Calculated properties

MACE-MPA-0 (machine-learned potential) gives Cr2B (I4/mcm) a volume of 9.4 Å³ per atom. Experiment gives Cr2B (I4/mcm) a volume of 9.67 Å³/atom (diffraction).
DFT-r2SCAN gives the TaNb$_{2}$Mn$_{3}$(110) surface (P4/mmm, no. 123) (8.6 Å thick film) a net moment of 0.49 μB per atom.
PET-OMat-S+D3(BJ) (machine-learned potential) predicts that MgHgZn2Te2Se2 (C2) has a transverse speed of sound in a polycrystal of 1.767 km/s and an elastic Debye temperature of 194.7 K.
DFT-r2SCAN gives ZrSnS$_{3}$Se (C2/m, no. 12) a lattice constant a of 12.90 Å, a lattice constant b of 7.504 Å and a lattice constant c of 7.385 Å.
vdW-DF-C09 gives Cu substituting for Zn (site 1 of 6) in Mg2Zn6S7Se (Cm) (1 in 12) (remark: doubtful: it includes the strain energy of another functional's geometry) a substitution energy of 1.82 eV.
DFT-HSE06 gives the YZr$_{4}$Ru$_{5}$(101) surface (P4/mmm, no. 123) (9.6 Å thick film) a calculated band gap of 0.00 eV.
DFT-r2SCAN gives the RuPtZnAl(110) surface (F-43m, no. 216) (12.7 Å thick film) a mean distance to the nearest neighbour of 2.575 Å, a distance between the film's outermost nuclei of 10.94 Å and a shortest distance between two atoms of 2.539 Å.
DFT-r2SCAN predicts that a neutral Pd-on-Al antisite in Pd$_{5}$Al$_{2}$ (P-1, no. 2) (Al-rich case, periodic cell with 28 atoms) has a defect formation energy of 3.03 eV.
DFT-PBEsol gives a Sn-for-Ga substitution in Sc$_{2}$Ni$_{4}$GaGe$_{3}$ (P-4m2, no. 115) (sublattice concentration 1/4) a density of states within about 0.4 eV of the Fermi level of 0.613 states/eV per atom.
DFT-PBEsol predicts that the (001) surface of Ca2AgGaN (P21/m) (22.1 Å film) has a surface energy of 0.59 J/m².
DFT-r2SCAN predicts that a neutral Sc monovacancy (site 2 of 2) in Sc$_{2}$SbS (R3m, no. 160) (28 atoms/cell) has a density of states within about 0.4 eV of the Fermi level of 0.540 states/eV per atom.
DFT-PBEsol gives HfPd$_{2}$Cu (Pmmn, no. 59) an elastic Debye temperature of 308.8 K.
DFT-PBEsol predicts that a Mn-for-Hf substitution in 1T-hafnium disulphide (sublattice concentration 1/9) (remark: doubtful: it includes the strain energy of another functional's geometry) has a substitution energy of 3.58 eV.
DFT-r2SCAN predicts that the ScPd$_{2}$In$_{7}$(100) surface (I4/mmm, no. 139) (6.8 Å thick film) has a mean distance to the nearest neighbour of 2.804 Å, a distance between the film's outermost nuclei of 5.280 Å and a shortest distance between two atoms of 2.614 Å.
PBEsol+DMFT predicts that a Mo-for-Nb substitution in NbVO$_{5}$ (Pmn2$_{1}$, no. 31) (25% Mo-doped) has a largest lasting moment of a d shell in the paramagnet of 0.969 μB and a largest instantaneous moment of a d shell of 1.643 μB.
DFT-PBEsol gives a neutral Ba monovacancy (next to 8 Au and 4 Si) in Ba$_{2}$Au$_{3}$Si (Pmm2, no. 25) (24 atoms/cell) a density of states within about 0.4 eV of the Fermi level of 0.539 states/eV per atom.